DFT results

PET-OMAD-S (machine-learned potential) gives In$_2$Ga$_2$AlN$_5$ [C222] a volume of 13 Å³/atom.

vdW-DF-cx gives CdI2-type platinum(IV) selenide (-1% biaxial strain in the (0001) plane) a volume of 21 Å³/atom. Measurements on unstrained PtSe2 (P-3m1) find a volume of 20.18 Å³/atom (diffraction).